Calculated properties

With PBE, we obtain for Ga2AlAs2Sb (space group I-4m2, no. 119) a unit-cell parameter a of 4.181 Å, a unit-cell edge length c of 17.61 Å, a mass density of 4.725 g/cm^3 and an avg. NN distance r_NN of 2.533 Å. With PW91, we obtain for CoNi3W8 (space group Pm-3m) a DOS near E_F (about ±0.4 eV) of 1.193 states/eV per atom, a near-E_F spin polarization of -10.28 % and a highest spin moment of any atom of 1.050 μB. With SevenNet-l3i5 (machine-learned potential), we obtain for Sn3CO8 (space group Cmmm) (remark: without LO-TO splitting) a highest-frequency Γ mode without LO–TO splitting of 814 1/cm. With HSE06@PBE, we obtain for NaMgAs (space group P4/nmm) a computed direct gap E_g,dir of 1.643 eV. With PET-MAD-S 1.6 (machine-learned potential), we obtain for CuAu-I-type Ga2SbAs an atomic volume of 25.8 Å3/atom. With PBEsol, we obtain for HfTaAl3C4 (space group P-6m2) (+1.6% uniaxial strain along [1-100], other dimensions held) a computed energy gap of 0.00 eV. With PBEsol, we obtain for Sr2SnS4 (space group Ama2) (+1% uniaxial strain along [100]) an atomic volume of 26.3 Å3/atom. Measurements on unstrained Sr2SnS4 (Ama2) find a volume of 26.61 Å³/atom (diffraction). With PBEsol, we obtain for YAlN2 (space group P4/mmm, no. 123) (remark: without LO-TO splitting) a highest-frequency Γ mode without LO–TO splitting of 609 1/cm. Calculations on ZrNb2N3 (space group P-3m1) with rev-vdW-DF2 yield an enthalpy of formation of -1.46 eV atom⁻¹. With GFN1-xTB (tight binding), we obtain for InGa2P3 (space group I-4m2) (+2.25% biaxial strain in the (110) plane) an atomic volume of 23.9 Å3/atom. With PBEsol, we obtain for Hf2Zr2NbC3N2 (space group Imm2) (-3% biaxial strain in the (100) plane) a DOS near E_F (about ±0.2 eV) of 0.250 states/eV per atom, a strain energy E_s of 41.73 meV atom⁻¹ and a direction-averaged in-plane stress σ_ip (positive for tension) of -19.63 GPa. With PBE+D3(BJ), we obtain for SnMoS4 (space group Cm, no. 8) a DOS near E_F (about ±0.2 eV) of 0.332 states/eV per atom. Calculations on TiAlO3 (space group R3c, no. 161) (+2% [1-100] uniaxial strain) with PBEsol yield a mean transverse normal strain of -0.675 %. With PBEsol, we obtain for Sr2TiNbO6 (space group Fm-3m, no. 225) an atomic volume of 12.4 Å3/atom. Calculations on Ga3PAsSb (space group P3m1, no. 156) (under biaxial strain of +0.75% in the (0001) plane) with PET-OMat-S (machine-learned potential) yield a strain energy E_s of 1.148 meV atom⁻¹ and a direction-averaged in-plane stress σ_ip (positive for tension) of 0.951 GPa. With HSE06@PBE, we obtain for Cd2ZnS2Se (space group P3m1) (+1.2% uniaxial strain along [11-20]) a computed direct gap E_g,dir of 1.881 eV. With PBE, we obtain for In (space group Im-3m, no. 229) (-1% [111] uniaxial strain) a unit-cell parameter a of 3.792 Å, a mass density of 6.997 g/cm^3, an avg. NN distance r_NN of 3.253 Å, a minimum first-shell distance around In of 3.253 Å, a maximum distance from In to its first-shell neighbors of 3.294 Å and a mean transverse normal strain of 0.393 %. Experiment gives unstrained In (I4/mmm) a density of 7.362 g/cm³ (293 K). With PBEsol, we obtain for NdMn2Si2 (space group I4/mmm, no. 139) (+2.25% strain along [110], no Poisson relaxation) an avg. NN distance r_NN of 2.492 Å, a minimum first-shell distance around Nd of 3.033 Å and a maximum distance from Nd to its first-shell neighbors of 3.266 Å. With r2SCAN, we obtain for In2GaAlS6 (space group P-6m2, no. 187) a computed energy gap of 0.84 eV. Calculations on rocksalt YN with rev-vdW-DF2 (remark: doubtful: the gap is so narrow that the bands may be crossed or inverted) yield a computed direct gap E_g,dir of 0.539 eV. In the lab, YN (Fm-3m) shows a smallest direct gap of 1.45 eV (powder, optical absorption edge). Calculations on Ni4AgCuSn2 (space group P4/mmm) (+1% uniaxial strain along [100]) with PBEsol yield a DOS near E_F (about ±0.2 eV) of 0.553 states/eV per atom, a strain energy E_s of 0.017 meV atom⁻¹ and a σ (uniaxial, tension positive) of -0.028 GPa. With LDA, we obtain for LiSbS2 (space group C2/c) (+1.6% uniaxial strain along [010]) (remark: doubtful) a strain energy E_s of 1.228 meV atom⁻¹ and a σ (uniaxial, tension positive) of 1.210 GPa. With LDA, we obtain for NiSnSb2 (space group R3m, no. 160) a DOS near E_F (about ±0.2 eV) of 0.614 states/eV per atom and an average Fermi velocity of 5.809 10⁵ m/s. Calculations on CdHg3Zn2O6 (space group P3m1, no. 156) with PBEsol yield an atomic volume of 15.0 Å3/atom. Calculations on CdInGaO4 (space group Imma, no. 74) (under biaxial strain of -2.25% in the (100) plane) with HSE06@PBE yield a computed direct gap E_g,dir of 2.497 eV. Calculations on In2AlAs2Sb (space group Imm2, no. 44) with revPBE yield an enthalpy of formation of -0.26 eV atom⁻¹. With MACE-MPA-0 (machine-learned potential), we obtain for SrFe2ZrO6 (space group P4/mmm, no. 123) (12 GPa) an atomic volume of 11.0 Å3/atom. Calculations on TaNbVN3 (space group P-6, no. 174) (under biaxial strain of -1.5% in the (0001) plane) with PBE yield an out-of-plane strain ε_⊥ for the (0001) orientation of 0.705 %. With PBE, we obtain for Ti3Co3Ge2Si (space group P-62m, no. 189) (under biaxial strain of +1% in the (0001) plane) a net spin moment of 0.11 μ_B/atom. Calculations on HfSn2O6 (space group I4/mmm, no. 139) with MACE-MPA-0+D3(BJ) (machine-learned potential) yield an enthalpy of formation of -2.40 eV atom⁻¹. With rigid-ion Morse (force field), we obtain for SrCaSn2O6 (space group P4/mmm, no. 123) a minimum optical phonon frequency ω_min at the Γ point (imaginary modes negative) of -156.7 1/cm. With LDA, we obtain for rock-salt PbTe (space group Fm-3m) a G_H of 29.89 GPa, a Hill-averaged Young's modulus of 74.55 GPa, a VRH Poisson's ratio of 0.247, a longitudinal acoustic velocity (polycrystalline average) of 3.212 km s⁻¹, a shear sound speed (polycrystalline) of 1.861 km s⁻¹ and an elastic Debye temperature θ_D of 193.3 K. In the lab, PbTe (Fm-3m) shows a shear modulus of 22 GPa (cubic, polycrystal, 293 K, isotropic average from single-crystal data), a Young's modulus of 56.9 GPa, a Poisson's ratio of 0.256 (isotropic average of measured elastic constants), a longitudinal speed of sound of 2900 m/s (NaCl type), a transverse speed of sound of 1600 m/s (NaCl type) and a Debye temperature of 130 K (rock salt, 300 K).